CaMg3Ge8O20 [Pm] | LDA | computed band gap: 2.82 eV
HfZrSi4C6 [Cm], +2% biaxial strain in the (001) plane, other dimensions held | HSE06 | computed band gap: 1.29 eV
Zr6RuSi2 [P-62m] | LDA | computed band gap: 0.00 eV
IrAl7 [Fm-3m] | PBEsol | computed band gap: 0.00 eV
SmSF [P4/nmm] | HSE06 (remark: doubtful) | computed band gap: 1.05 eV; vs measured: band gap = 2.53 eV (optical absorption edge)
LiIn5S4Se4 [P-42m], +2% uniaxial strain along [110] | HSE06 | computed band gap: 2.06 eV
TiNi7 [P-6m2], on the lattice of VNi7 | mBEEF | computed band gap: 0.00 eV
TlNiAlF6 [P312] | RS-DDH (remark: doubtful: the k-points may have missed a band edge, or a crossing of bands) | computed band gap: 8.31 eV
GdPd2Ga3 [P6/mmm] | HSE06 | computed band gap: 0.00 eV
HfTiO4 [P212121] | HSEsol | computed band gap: 4.23 eV; vs measured: HfTiO4 (orthorhombic, Pbcn): optical gap = 3.42 eV (nanostructure, nanocrystalline sputtered film, allowed indirect transition, optical transmission)
C34H16 [P21/c], -2.25% biaxial strain in the (001) plane | RS-DDH (remark: doubtful: the step to a band edge, which was taken from another method's bands, may not hold here) | computed band gap: 2.69 eV
Li2BaSiO4 [I-42m], +2% biaxial strain in the (100) plane | HSE06 | computed band gap: 6.25 eV
Ga2S3 [R-3m] | rVV10 (remark: doubtful: the gap is so narrow that the bands may be crossed or inverted) | computed band gap: 0.02 eV; vs measured: Ga2S3 (α): optical gap = 3.42 eV (77 K)
Sn2GePb [P-6m2] | HSE06 | computed band gap: 0.00 eV
SeO2 [P42/mbc], -2.4% uniaxial strain along [100] | HSE06+D3(BJ) | computed band gap: 4.96 eV
K2Cd2STeSe [Cm], -1.5% biaxial strain in the (001) plane | PBE0 | computed band gap: 2.82 eV
Co2Al3 [I4/mmm], at 3 GPa | PBEsol | computed band gap: 0.00 eV
Zr3PdNiCuAl3 [P-6], +0.75% biaxial strain in the (11-20) plane | HSE06 | computed band gap: 0.00 eV
W2AuSe4 [Fd-3m] | HSE03 | computed band gap: 0.00 eV
In2Al4As3P3 [P3m1], +0.75% biaxial strain in the (0001) plane | GLLB-SC | computed band gap: 1.77 eV
Mg2GeSiN4 [I-42m] | r2SCAN | computed band gap: 2.66 eV
pyrite-type SiN2, +1.2% uniaxial strain along [001] | HSE06 | computed band gap: 6.81 eV
In2GaBNP3 [P1], -2% biaxial strain in the (010) plane | GW (G0W0@r2SCAN) | computed band gap: 0.64 eV
Nb2VN3 [I4/mmm] | PBEsol | computed band gap: 0.00 eV